Calculated properties

| Crystal | Space group | System | experiment | Method | Remark | Result |
|---|---|---|---|---|---|---|
| tetragonal MgCaBa | I4mm, #107 | ε_biax = -1% in the (110) plane | - | LDA | - | density of states within about 0.2 eV of the Fermi level 1.069 states/eV per atom; mean Fermi velocity 3.234 10⁵ m/s; energy relative to the unstrained cell 1.080 meV/atom; mean in-plane stress, positive in tension -0.474 GPa |
| monoclinic GeSe2O6 | P2_1/c, #14 | ε_biax = +1% in the (100) plane | unstrained GeSe2O6 (P21/c): band gap = 5.27 eV (powder, optical diffuse reflectance) | PBEsol | - | theoretical smallest direct gap 4.035 eV |
| rhombohedral ZnCd3BeTe5 | R3m, #160 | - | - | LDA | - | theoretical smallest direct gap 0.667 eV |
| trigonal Pb2H2O2ClBr | P3m1, #156 | - | - | r²SCAN | - | hole mass (harmonic mean over directions) 1.757 m_e |
| trigonal IrBaGeO6 | P312, #149 | - | - | LDA | not the ground state | density of states within about 0.2 eV of the Fermi level 0.782 states/eV per atom; spin polarisation near the Fermi level 11.34 %; largest spin moment on one atom 0.237 μB |
| orthorhombic ordered Ba0.25Sr0.75HAs | Imm2, #44 | - | - | PBEsol | without LO-TO splitting | top optical phonon 2239 cm⁻¹ |
| hexagonal LaSi2 (lanthanum disilicide) | P6/mmm, #191 | - | - | PBEsol | - | resistivity times mean free path, ρλ (along c) 12.72 10⁻¹⁶ Ω m² |
| rhombohedral ordered Sr0.5Ca0.5S | R-3m, #166 | - | - | r2SCAN-L | - | hole mass (harmonic mean over directions) 0.567 m_e |
| tetragonal AlPdRh2 | I4/mmm, #139 | - | - | PBEsol | - | density of states within about 0.2 eV of the Fermi level 1.220 states/eV per atom; mean Fermi velocity 2.355 10⁵ m/s; shear modulus (Hill average) 78.92 GPa; Young's modulus (Hill average) 211.9 GPa; elastic constant C11 286.6 GPa; elastic constant C12 187.6 GPa |
| tetragonal Sn2Rh2Sr | I4/mmm, #139 | - | - | PET-OMAD-S (machine-learned potential) | - | shear modulus (Hill average) 34.51 GPa; Young's modulus (Hill average) 90.95 GPa; elastic constant C11 122.2 GPa; elastic constant C12 61.97 GPa; elastic constant C13 64.47 GPa; elastic constant C33 121.8 GPa |
| orthorhombic V3CN2 | Immm, #71 | - | - | PET-OMat-S (machine-learned potential) | - | volume 8.9 Å³ per atom |
| AgTaCu2 | P-6m2 | - | - | HSE06 | without LO-TO splitting | top optical phonon 204 cm⁻¹ |